AM05 predicts that tetragonal O6SnSr2Zr in P4/m, #83 ((001) plane strained biaxially by +2%) has an average electron effective mass of 0.43 mₑ.
DFT-PBEsol predicts that chalcopyrite CdSb2Sn has an isotropic shear modulus μ (Hill approximation) of 18.23 GPa, a Young's modulus (Voigt–Reuss–Hill average) of 47.92 GPa, an elastic tensor component C11 of 59.11 GPa, an elastic tensor component C12 of 35.08 GPa, an elastic tensor component C13 of 34.98 GPa and an elastic tensor component C33 of 58.80 GPa.
HSE06@PBE gives trigonal AlGaN2 in P3m1, #156 (P3m1-type order, 12% pairs of dissimilar atoms) a computed E_gap of 3.8 eV.
PBE+U predicts that RbFeAs3O9 in P-6c2 has a net spin moment of 0.0 μ_B/atom.
PBE+D3(BJ) gives monoclinic Hf3S10Zr2 in C2/m, #12 (remark: doubtful) an average electron effective mass of 0.58 mₑ.
r2SCAN+rVV10 gives MnPtAgSn in F-43m a net spin moment of 1.1 μ_B/atom.
MACE-MPA-0 (machine-learned potential) gives La3Sn in Pm-3m a volume of 32 Å³ per atom. Experimentally, it has a volume of 33.65 Å³/atom (diffraction).
HSE06@PBE gives trigonal Cd2MgTe3 in P3m1, #156 a computed E_gap of 1.9 eV.